Calculated properties

Calculations on trigonal hafnium tantalum carbide (HfTa3C2) (space group #164) with DFT-r2SCAN yield an average volume per atom of 14.4 A^3/atom.
Calculations on orthorhombic SrZn2Ga5 intermetallic (space group #71) with DFT-r2SCAN yield an average volume per atom of 19.4 A^3/atom.
With DFT-r2SCAN, we obtain for monoclinic barium copper antimonide (BaCu2Sb2) (space group #12) an average volume per atom of 24.0 A^3/atom.
Calculations on NiCuAu6 (space group I4/mmm) with DFT-r2SCAN yield an average volume per atom of 15.9 A^3/atom.
Calculations on tetragonal nickel hafnium nitride (NiHf2N2) (space group #139) with DFT-r2SCAN yield an average volume per atom of 11.7 A^3/atom.
With r2SCAN+rVV10, we obtain for KTl2NpCl8 (space group P2/m) an average volume per atom of 32.5 A^3/atom.
Calculations on trigonal potassium actinium plutonium oxide (K3AcPu2O9) (space group #156) with DFT-r2SCAN yield an average volume per atom of 17.0 A^3/atom.
Calculations on monoclinic rubidium titanium iodide (RbTiI3) (space group #12) with r2SCAN+U+rVV10 yield an average volume per atom of 39.0 A^3/atom. In experiments on RbTiI3 (P63cm), the volume is 38.58 Å³/atom (diffraction).
With DFT-r2SCAN, we obtain for rhombohedral Y3Li4AsS8 (space group #166) an average volume per atom of 19.8 A^3/atom.
Calculations on monoclinic potassium osmium oxide (K5OsO6) (space group #12) with DFT-r2SCAN yield an average volume per atom of 16.5 A^3/atom.
With DFT-r2SCAN, we obtain for tetragonal CaSc4Pt5 intermetallic (space group #123) an average volume per atom of 18.4 A^3/atom.
Calculations on monoclinic strontium nickel ruthenium oxide (SrNiRu2O8) (space group #12) with r2SCAN+U yield an average volume per atom of 14.6 A^3/atom.
Calculations on CrHf3S8 (space group R-3m) with r2SCAN+rVV10 yield an average volume per atom of 21.6 A^3/atom.
With r2SCAN+rVV10, we obtain for monoclinic yttrium silver chloride (YAg3Cl7) (space group #8) an average volume per atom of 25.2 A^3/atom.
With DFT-r2SCAN, we obtain for NaHgRhF6 (space group P-31c) an average volume per atom of 13.8 A^3/atom.
With DFT-r2SCAN, we obtain for monoclinic ordered ZnGa1.5Al3.5 (space group #10) an average volume per atom of 16.6 A^3/atom.
Calculations on monoclinic copper nickel bromide (Cu3NiBr8) (space group #12) with r2SCAN+U+rVV10 yield an average volume per atom of 24.3 A^3/atom.
Calculations on trigonal chromium titanium telluride (CrTi2Te6) (space group #164) with r2SCAN+rVV10 yield an average volume per atom of 26.8 A^3/atom.
With DFT-r2SCAN, we obtain for orthorhombic Pd6Cu5Au intermetallic (space group #65) an average volume per atom of 13.8 A^3/atom.
Calculations on Ca2Pt4AuGe3 (space group P-4m2) with DFT-r2SCAN yield an average volume per atom of 19.1 A^3/atom.
Calculations on tetragonal ZnGa2Al9 intermetallic (space group #123) with DFT-r2SCAN yield an average volume per atom of 15.9 A^3/atom.
With DFT-r2SCAN, we obtain for SrGeV2O8 (space group C2/m) an average volume per atom of 13.7 A^3/atom.
Calculations on C14H12MnNO3 (space group P-1) with r2SCAN+rVV10 yield an average volume per atom of 9.8 A^3/atom.
Calculations on orthorhombic TlRa2Cu2CmO7 (space group #25) with DFT-r2SCAN yield an average volume per atom of 15.4 A^3/atom.
With DFT-r2SCAN, we obtain for orthorhombic Ni5In3 intermetallic (space group #65) an average volume per atom of 13.9 A^3/atom.
Calculations on triclinic Mo6Th2SrK2O24 (space group #2) with DFT-r2SCAN yield an average volume per atom of 14.3 A^3/atom. Experimentally, it has a volume of 14.57 Å³/atom (293 K, diffraction).
With DFT-r2SCAN, we obtain for orthorhombic V4WRu intermetallic (space group #65) an average volume per atom of 13.6 A^3/atom.
Calculations on wurtzite MnO (space group P63mc) with r2SCAN+U yield an average volume per atom of 13.3 A^3/atom. Measurements on it find a volume of 13.26 Å³/atom (diffraction).
Calculations on orthorhombic Na2PoCl6 (space group #58) with r2SCAN+rVV10 yield an average volume per atom of 27.3 A^3/atom.
With DFT-r2SCAN, we obtain for monoclinic BaP4O11 (space group #14) an average volume per atom of 17.6 A^3/atom.
With r2SCAN+U, we obtain for trigonal rubidium silver nickel fluoride (Rb3Ag2NiF9) (space group #164) an average volume per atom of 15.4 A^3/atom.
With r2SCAN+U, we obtain for triclinic lithium aluminum vanadium oxide (Li2AlVO4) (space group #2) an average volume per atom of 8.5 A^3/atom.